Computed values

* KTe3V (C2221): HSE volume 31.6 A^3/atom
* S2Se3Zn5 (I-4m2): TASK calculated band gap Eg 3.15 eV; vs experiment: ZnS0.4Se0.6 (alloy, F-43m): band gap 2.83 eV (film, optical transmittance)
* BaS6Ta2 (P-31m): HSE12s lowest optical-branch frequency at the BZ center (negative for an imaginary mode) -50.65 cm⁻¹
* Sc2Y (I4/mmm): GGA-PBEsol ΔHf 0.06 eV/atom